Simulation summary

At the r2SCAN level, orthorhombic Li2Si2O5 (Pbcm) shows a magnetic moment per atom of 0.00 μB/atom.
According to HSE06, rutile-type ZrO2 (P42/mnm) has a cell volume per atom of 12.8 Å^3/atom. When ZrO2 (P21/c) is measured, the volume is 11.70 Å³/atom (diffraction).